HgKSb (No. 194), -4.5% uniaxial strain along [1-100] by DFT-PBEsol => mean atomic volume 33 Å^3/atom
ZrSe2 (Fm-3m) by vdW-DF-cx (remark: without LO-TO splitting) => highest-frequency Γ mode without LO–TO splitting 165 1/cm
Bi2In2YAs (No. 187) by MACE-MPA-0 (machine-learned potential) (remark: doubtful: it includes the strain energy of another functional's geometry) => ΔEf -0.2 eV atom⁻¹
SbRuFe2O6 (No. 146) by DFT-PBE => magnetic moment per atom 0.1 μB/atom
macedonite (PTO), -0.8% biaxial strain in the (001) plane by DFT-PBE (remark: doubtful: it relaxed to a cell whose proportions differ from the given one's by over 8%) => mean atomic volume 14 Å^3/atom; vs lab value: unstrained PbTiO3 (P4mm): volume = 12.67 Å³/atom (158 K, diffraction)
Al2CoRu (No. 123), at 6 GPa by DFT-PBE => electronic density of states near the Fermi level (within about 0.2 eV) 0.541 states/eV per atom, average electron speed at the Fermi level 4.034 10⁵ m/s
Sn2Cu3Ni3 (No. 6), +1.5% uniaxial strain along [001] by DFT-PBEsol => mean atomic volume 13 Å^3/atom
B3 aluminum arsenide, +0.75% uniaxial strain along [111] by MACE-MPA-0 (machine-learned potential) (remark: without LO-TO splitting) => highest-frequency Γ mode without LO–TO splitting 329 1/cm; vs lab value: unstrained AlAs (zinc blende, F-43m): highest zone-centre phonon = 363 cm⁻¹ (Raman)
wurtzite gallium(III) nitride (No. 186), +2.4% biaxial strain in the (11-20) plane, other dimensions held by PBE0@PBE => theoretical Eg^dir 3.346 eV; vs lab value: unstrained GaN (hexagonal, P63mc): band gap = 3.4 eV
cubic PbHfO3 (Pm-3m), started as Pm-3m by DFT-PBE => mean atomic volume 14 Å^3/atom; vs lab value: PbHfO3 (Pbam): volume = 14.12 Å³/atom (diffraction)
Ti2Pt2SSe7 (P3m1) by PBE+D3(BJ) => unit-cell parameter a 3.621 Å, c-axis lattice parameter 21.57 Å, volumetric mass density 7.258 g cm⁻³, average nearest-neighbor distance ⟨dNN⟩ 2.515 Å, shortest S nearest-neighbour distance 2.452 Å, maximum first-shell bond length around sulfur 2.452 Å
SnBaGe3O9 (No. 188), at 4 GPa by DFT-PBEsol => hole conductivity effective mass (directional harmonic mean) 4.044 mₑ
Sc2PbS4 (Pnma), +2.4% biaxial strain in the (001) plane by DFT-PBEsol => unit-cell parameter a 11.86 Å, unit-cell edge length b 3.818 Å, c-axis lattice parameter 13.32 Å, volumetric mass density 4.683 g cm⁻³, average nearest-neighbor distance ⟨dNN⟩ 2.613 Å, shortest S nearest-neighbour distance 2.515 Å; vs lab value: Sc2PbS4 (Pnma): a = 11.659, b = 3.753, c = 13.693 Å (diffraction, on the paper's own axes); unstrained Sc2PbS4 (orthorhombic): density = 4.711 g/cm³ (X-ray density)
MoHfN2 (No. 123), on the lattice of TiMoN2 by DFT (LDA) => electronic density of states near the Fermi level (within about 0.2 eV) 0.554 states/eV per atom, average electron speed at the Fermi level 5.591 10⁵ m/s
AlGaNP (No. 26), +0.75% biaxial strain in the (001) plane by RPBE+D3 => mean atomic volume 16 Å^3/atom
FeInF6 (No. 102) by DFT (r2SCAN) => maximum site-projected spin moment 4.300 Bohr magnetons
PdCo (No. 59), +1.5% biaxial strain in the (010) plane by DFT-PBEsol => maximum first-shell bond length around cobalt 2.986 Å, out-of-plane strain normal to (010) -2.227 %
Fe2CoPdB2 (Cm) by SevenNet-0 (machine-learned potential) => minimum optical phonon frequency ω_min at the Γ point (imaginary modes negative) 125.0 1/cm
ZnMnTe2 (P-3m1) by DFT-PBE (remark: not the ground state) => magnetic moment per atom 1.1 μB/atom
thortveitite-type yttrium pyrosilicate by SevenNet-l3i5 (machine-learned potential) => mean atomic volume 13 Å^3/atom; vs lab value: volume = 12.91 Å³/atom (100 K, diffraction)
rock-salt indium(III) arsenide, +0.8% biaxial strain in the (111) plane by SevenNet-l3i5 (machine-learned potential) => minimum optical phonon frequency ω_min at the Γ point (imaginary modes negative) 48.87 1/cm
simple cubic germanium by DFT-PBEsol (remark: doubtful: the k-mesh, or the interpolation on it, may be too coarse) => Voigt–Reuss–Hill shear modulus 26.30 GPa, Hill-averaged Young's modulus 71.04 GPa, elastic modulus C11 177.9 GPa, elastic modulus C12 29.92 GPa; vs lab value: Ge (Fd-3m): shear modulus = 54.5 GPa (isotropic aggregate from single-crystal elastic constants), Young's modulus = 133 GPa (polycrystal, 298 K)
SnSi3O8 (P3m1) by DFT (LDA) => ΔEf -2.6 eV atom⁻¹
L12 MnNi3 (No. 221) by DFT (r2SCAN) => magnetic moment per atom 1.4 μB/atom; vs lab value: saturation moment per atom = 1.1 μB (Cu3Au type, 0 K, ordered)